DFT results

HSE run on ZnAlSbTe (R3m), -2% strain applied along the [11̄00] axis finished: theoretical band gap = 1.92 eV
GGA-PBEsol run on NiAgGaAl (F4̄3m) finished: theoretical band gap = 0.00 eV
GW (G₀W₀@PBEsol) run on RuPt (Pm3̄m) finished: theoretical band gap = 0.00 eV
WC run on V₄WAl (P4/mmm) finished: theoretical band gap = 0.00 eV
AM05 run on Nb₄WC₂N₃ (P6̄m2) finished: theoretical band gap = 0.00 eV
GGA-PBEsol run on Mg₄NbO₅ (I4/m) finished: theoretical band gap = 0.00 eV
PBE0 run on CaTiO3 (R-3) finished: theoretical band gap = 6.26 eV; vs experiment: CaTiO3 (perovskite, Pnma): band gap = 3.5 eV (approximate)
HSE run on PdTeO4 (C2/c) finished: theoretical band gap = 2.17 eV
GGA-PBEsol run on Cd2Fe3Si (R-3m), +0.8% biaxial strain in the (0001) plane finished: theoretical band gap = 0.00 eV
HSE run on Föppl-structure dilithium peroxide, -1.5% strain applied along the [112̄0] axis finished: theoretical band gap = 4.17 eV; vs experiment: unstrained LiO (P63/mmc): optical gap = 3.0 eV (powder, 295 K, UV/Vis diffuse reflectance)
HSE run on AuCu (R3̄m) finished: theoretical band gap = 0.00 eV
HSE run on silver aluminium oxide (I4̄2d) finished: theoretical band gap = 2.32 eV; vs experiment: AgAlO2 (orthorhombic β, Pna21): band gap = 2.95 eV
HSE run on NiPt₂Te₆ (R3̄) finished: theoretical band gap = 0.00 eV
HSE run on Sn5Si2C (Cmm2) finished: theoretical band gap = 0.00 eV
GGA-PBEsol run on Al₇AsSb₆ (R3m) finished: theoretical band gap = 0.43 eV
DSH run on CuBi₃O₆ (P2/m) finished: theoretical band gap = 2.24 eV